First-principles data

r²SCAN run on NaCl-type CeS finished: largest spin moment within a sphere = 1.03 μB [measured: ordered moment = 0.57 μB (for Ce)]
r²SCAN run on LaCo2GaN (space group Cmcm) finished: largest spin moment within a sphere = 1.34 μB, best other order less best altermagnet = -85 meV per magnetic atom
r²SCAN run on Mn2FeAl (space group Pmm2) finished: largest spin moment within a sphere = 3.45 μB
r²SCAN+rVV10 run on KGdGeSe4 (space group P21) finished: largest spin moment within a sphere = 7.00 μB, mean spin splitting in the top 1 eV of filled states = 0.009 eV, mean spin splitting in the bottom 1 eV of empty states = 0.006 eV, best other order less best altermagnet = 0.0 meV per magnetic atom
r²SCAN run on Fe2MnAl (space group Immm) finished: largest spin moment within a sphere = 3.27 μB
r²SCAN run on Ba2CoN2 (space group C2/m) finished: largest spin moment within a sphere = 1.57 μB
r²SCAN+rVV10 run on Tl2ReCl2F4 (space group C2/m) finished: largest spin moment within a sphere = 1.41 μB
r²SCAN+rVV10 run on Tl2SrNpSe4 (space group P2/m) finished: largest spin moment within a sphere = 3.09 μB